Sc₆Cu₂O(001) (No. 14) was studied in r2SCAN+rVV10, where its work function equals 3.32 eV.
ZrNi₄Cu (No. 216) was studied in r2SCAN meta-GGA, where its formation energy per atom equals -0.34 eV per atom.
The (11-20) surface of KXe34F (P-6m2) was studied in r2SCAN+rVV10, where its surface energy equals 0.05 J/m2.
Within r2SCAN, for its lowest face, Ti₂CN (No. 166) is found to have an E_surf of 1.57 J/m2 and a work function of 3.41 eV.
Measurements on HfTiO4 (orthorhombic alpha-PbO2 type, disordered, Pbcn) find a formation enthalpy of -2034 kJ/mol (powder, 298 K, oxide-melt solution calorimetry with tabulated oxide enthalpies). Within HSE06 hybrid DFT, ordered Hf₀.₅Ti₀.₅O₂ (No. 2) is found to have a formation energy per atom of -3.40 eV per atom.
The (10-14) surface of Sc2NSe (R-3m) was studied in r2SCAN meta-GGA (remark: on (10−14), N next to Sc, H to N and Sc), where its r2SCAN activation energy for dissociation of adsorbed NH₃ equals 0.73 eV and its DFT-r2SCAN transition-state energy for bond cleavage in NH₃ equals -0.22 eV.
TlAgMgHgS₄ (No. 82) was studied in r2SCAN meta-GGA, where its formation energy per atom equals -0.57 eV per atom.
Within r2SCAN meta-GGA, WCrAs₄ (No. 12) is found to have a largest site-resolved magnetic moment of 2.40 μB, a magnetization of 0.00 T, an absolute spin polarisation at the Fermi level of 0.00 % and a FM stabilisation energy against the most favourable competing order of -33 meV per magnetic atom.
Within r2SCAN meta-GGA, Rb₇Er₆IrS₁₄ (No. 148) is found to have a crystal density of 5.14 g/cc and an energy above the convex hull of competing phases of 46 meV per atom.
Within r2SCAN+rVV10, MgGa₂Te₄ (No. 82) is found to have a B0 of 32 GPa.
Within r2SCAN+rVV10, the (010) surface of Na2In2SiSe6 (Cc) is found to have a surface energy of 0.44 J/m2.
MgZr (No. 129) was studied in r2SCAN meta-GGA, where its volume equals 23.0 A^3/atom.